SrLaAg2Ga2 in P-3m1, +2.4% uniaxial strain along [11-20] by DFT-LDA (remark: doubtful) -> strain energy per atom 2.040 meV/atom
CsRb2KH4 in P4/mmm, -1.5% biaxial strain in the (001) plane by N12 -> lowest optical phonon frequency at Γ (imaginary shown as negative) 35.33 cm⁻¹
Ga3TeSe2 in Cm, -1% biaxial strain in the (001) plane by rVV10 -> strain energy per atom 1.134 meV/atom, direction-averaged in-plane stress σip (positive for tension) -0.674 GPa
ZrNi4Sn in F-43m by DFT-LDA -> D(E) averaged from about 0.2 eV below to about 0.2 eV above EF 0.990 states/eV per atom
ScInCdAl in Pmmm by HSE -> K0 74 GPa
SrRhCoP2 in I-4m2 by SevenNet-0 (machine-learned potential) -> lowest optical phonon frequency at Γ (imaginary shown as negative) 54.48 cm⁻¹
L10 iron platinum in P4/mmm, +2% uniaxial strain along [100] by r2SCAN+SOC -> magnetic moment per atom 1.79 Bohr magnetons per atom [experiment: unstrained FePt (P4/mmm): net moment 1.7 μB/atom]
Ag2PbSeTe2 in Cmc21, on the lattice of Ag2SnSeTe2 by BLYP -> D(E) averaged from about 0.4 eV below to about 0.4 eV above EF 0.546 states/eV per atom
LaRu2Zn2C in P4/mmm by r2SCAN-L (remark: doubtful: it includes the strain energy of another functional's geometry) -> formation energy from the elements -0.34 eV/atom
Sr2TaNO3 in Cmcm, -2.4% biaxial strain in the (010) plane by GGA-PBEsol (remark: doubtful) -> static dielectric constant ε0 79.1
ordered Mg0.5Cd0.25Zn0.25Se in Amm2 by HSE -> theoretical band gap Eg 2.56 eV
Cu3N in Pm-3m, +1.6% biaxial strain in the (110) plane by HSE -> theoretical direct gap Eg,dir 1.654 eV, strain energy per atom 3.547 meV/atom, direction-averaged in-plane stress σip (positive for tension) 2.520 GPa [experiment: Cu3N (Pm-3m): smallest direct gap 2.21 eV (film, deposited in pure N2 at 3.5 Pa, Tauc plot)]
fluorite TiO2 in Fm-3m by DFT-LDA -> lowest optical phonon frequency at Γ (imaginary shown as negative) 99.17 cm⁻¹
CoAuIn3 in P3m1, at 3 GPa by GGA-PBEsol -> volume 18.7 Å³ per atom
HfZrInAl in P4mm, on the lattice of HfTiInAl by r²SCAN -> intrinsic resistivity at 300 K 17.4 μΩ-cm
ordered Sr0.5Ca0.5S3 in P-4 by r²SCAN -> formation energy from the elements -1.16 eV/atom
ScPtZn in I4mm by TM -> volume 16.3 Å³ per atom
Y3GaSe2 in Immm, -2% biaxial strain in the (001) plane by r²SCAN -> theoretical band gap Eg 0.00 eV
BiSbS2Te in Cm by PET-OMAD-S+D3(BJ) (machine-learned potential) -> formation energy from the elements -0.36 eV/atom
Mo2VC in P6_3/mmc, on the lattice of Ti2VC by HSE -> D(E) averaged from about 0.2 eV below to about 0.2 eV above EF 0.459 states/eV per atom, spin polarization near EF 18.01 %, maximum spin magnetic moment on a single atom 1.835 μ_B
Mo4SiCN2 in Pmm2 by rev-vdW-DF2 (remark: doubtful: it includes the strain energy of another functional's geometry) -> formation energy from the elements -0.22 eV/atom
TaNi5 in Cmmm, -1.5% biaxial strain in the (001) plane by PET-OMat-S (machine-learned potential) -> volume 11.6 Å³ per atom
VW3 in P4/mmm by WC -> D(E) averaged from about 0.2 eV below to about 0.2 eV above EF 0.396 states/eV per atom, Fermi-surface average of vF 7.146 10⁵ m/s
Hf3NbC2N2 in Cmmm by LAK -> D(E) averaged from about 0.2 eV below to about 0.2 eV above EF 0.284 states/eV per atom